Formula; Symmetry; lab value; Method; Mean atomic volume [Å^3/atom]
Be1 Cu1; Pm-3m, no. 221; volume = 9.82 Å³/atom (diffraction); r2SCAN meta-GGA; 9.6
K2SnBi; P4/mmm; -; r2SCAN+rVV10; 32.3
Br1 P1 S1; P2₁/c, no. 14; -; r2SCAN+D4; 26.8
SrPt2Al2; P4/nmm; -; r2SCAN+rVV10; 19.5